Calculated properties

Calculations on SrCaLa2Co (P4/mmm) with DFT-r2SCAN yield an average Bader volume of Sr of 25.7 Å^3, an average Bader volume of Ca of 41.6 Å^3, an average Bader volume of La of 41.0 Å^3 and an average Bader volume of Co of 31.9 Å^3.
Calculations on gold tin telluride (AuSn2Te) (R3m, No. 160) with r2SCAN+rVV10 yield a ρλ product along the least favorable axis of 14.2 ×10⁻¹⁶ Ω m².
Calculations on SrMg2NiF8 (Cmmm) with r2SCAN+U yield a site-averaged Ni spin moment (incl. induced contributions) of 2 μB.
Calculations on the Y-Co-Zn compound Y2CoZn (P4/mmm, No. 123) with DFT-r2SCAN yield a main component Vzz of the EFG tensor at Y of 0.26 ×10²¹ V/m², an Y-site field-gradient asymmetry parameter of 0.00, a main component Vzz of the EFG tensor at Co of 0.43 ×10²¹ V/m², a Co-site field-gradient asymmetry parameter of 0.00, an absolute value of eQV_zz/h at the cobalt nucleus of 4.33 MHz and a frequency of the uppermost Co NQR line of 0.927 MHz.
With r2SCAN + SOC, we obtain for Rb2CeCl4F2 (C2/m, No. 12) a spin-splitting energy ΔE (VB) of 0.00 meV, a VB spin-splitting coefficient α of 0.00 eV Å, a conduction band spin-splitting energy of 0.00 meV and a conduction-band spin-splitting coefficient α of 0.00 eV Å.
Calculations on iron nickel copper nitride (Fe2NiCuN) (P4/mmm, No. 123) with DFT-r2SCAN yield a minimum nickel–nitrogen bond distance d_min of 1.88 Å, a minimum iron–nitrogen bond distance d_min of 1.89 Å and a minimum iron–copper bond distance d_min of 2.66 Å.
With r2SCAN+U, we obtain for magnesium nickel platinum oxide (MgNiPt2O6) (Cmmm, No. 65) a minimum nickel–oxygen bond distance d_min of 1.84 Å, a minimum platinum–oxygen bond distance d_min of 2.01 Å and a minimum magnesium–oxygen bond distance d_min of 2.11 Å.
Calculations on the Cr-Mn-Ga compound Cr2Mn3Ga (P4/mmm, No. 123) with DFT-r2SCAN yield an average Bader volume of Cr of 13.7 Å^3, an average Bader volume of Mn of 14.0 Å^3 and an average Bader volume of Ga of 16.8 Å^3.
With DFT-r2SCAN, we obtain for the W-Co-Pt compound W2Co3Pt4 (C2/m, No. 12) a d ln M/d ln V of 1.71 and a bulk modulus −V(∂P/∂V) of 263 GPa.
With r2SCAN+rVV10, we obtain for Tl2ReOCl5 (I4mm, No. 107) a number of electrons in occupied 6s states per Tl atom of 2.0, a Tl 6s-band center vs. VBM (occupied states) of -4.24 eV, a number of electrons in occupied 6p states per Tl atom of 0.5, a Tl 6p-band center vs. VBM (occupied states) of -3.81 eV, a number of electrons in occupied 5d states per Re atom of 4.8 and a Re 5d-band center vs. VBM (occupied states) of -4.31 eV.
With r2SCAN+rVV10 shifted to the HSE06 gap, we obtain for C14H16N2O6Zn (P-1, No. 2) a long-wavelength limit of the optical refractive index n∞ of 1.70, a high-frequency dielectric constant ε∞ of 2.89, a RI at 589 nm of 1.73, a static electronic birefringence of 0.358, a birefringence at 589 nm of 0.394 and an Abbe number of 30.
Calculations on Rh2IrInB (P4/mmm) with DFT-r2SCAN yield a ρλ product along the least favorable axis of 14.0 ×10⁻¹⁶ Ω m².
With r2SCAN+rVV10 shifted to the HSE06 gap, we obtain for rubidium lead thorium selenide (Rb2PbThSe4) (P2/m, No. 10) a long-wavelength limit of the optical refractive index n∞ of 2.44, a high-frequency dielectric constant ε∞ of 5.98, a RI at 589 nm of 2.65, a static electronic birefringence of 0.227, a birefringence at 589 nm of 0.324 and an E_onset (direct absorption, α = 1/μm) of 3.10 eV.
With DFT-r2SCAN, we obtain for rubidium scandium tantalum oxide (Rb3ScTa2O8) (P-3m1, No. 164) a band gap Eg neglecting spin-orbit coupling (r2SCAN) of 4.71 eV.
Calculations on Ca4PdAu (P4/mmm) with DFT-r2SCAN (remark: metallic, and in good metals electrons carry most of the heat) yield a ratio of bulk modulus to shear modulus of 2.89, a longitudinal sound velocity of 3.55 km/s, a shear-wave speed cs of 1.73 km/s, an average speed of sound of 1.94 km/s, a characteristic Debye temperature Θ of 186 K and a κL,min of 0.40 W/(m K).
Calculations on 99Ru Mössbauer spectroscopy of barium ruthenium iridium phosphide (BaRuIrP2) (I-4m2, No. 119) with DFT-r2SCAN yield a chemical isomer shift of Ru relative to ruthenium metal of -0.44 mm/s, an eQV_zz(Ru) of 0.11 mm/s, a main component Vzz of the EFG tensor at Ru of 1.42 ×10²¹ V/m² and a Ru-site field-gradient asymmetry parameter of 0.00.
With DFT-r2SCAN, we obtain for holmium aluminum oxide (Ho3Al5O12) (Ia-3d, No. 230) a CBM effective mass of 1.00 m₀.
With DFT-r2SCAN, we obtain for yttrium nickel germanide (YNiGe3) (Cmmm, No. 65) a theoretical band-gap energy of 0.00 eV. When it is measured, the band gap is 0 eV (a metal, no gap).
With r2SCAN+U, we obtain for BiFeVO5 (P-1) a bulk modulus B of 58 GPa.
Calculations on Na3Cr3SiSe8 (R-3m, No. 166) with r2SCAN shifted to the HSE06 gap yield a long-wavelength limit of the optical refractive index n∞ of 2.80, a high-frequency dielectric constant ε∞ of 7.82, a RI at 589 nm of 3.43, a static electronic birefringence of 0.395, a birefringence at 589 nm of 0.804 and an E_onset (direct absorption, α = 1/μm) of 1.52 eV.
Calculations on C3H6N2O2S (P21/c) with DFT-HSE06 yield a theoretical Eg^dir of 5.24 eV and a theoretical energy gap including spin-orbit interaction of 5.20 eV.
Calculations on Rb2PtNp3O12 (R-3m) with DFT-r2SCAN yield a ΔHf of -2.49 eV per atom.
Calculations on C2H6KN4O4P (Fdd2, No. 43) with r2SCAN+rVV10 yield a hole effective mass along [001] of 17 m₀, a hole eff. mass (a direction) of 18 m₀ and a mh* (∥ b) of 21 m₀.
With r2SCAN + SOC, we obtain for scandium manganese boride (ScMn2B6) (Immm, No. 71) a magnetocrystalline anisotropy coefficient of 0.19 MJ/m³ and a magneto-crystalline anisotropy energy E_MCA of 0.048 meV per magnetic atom.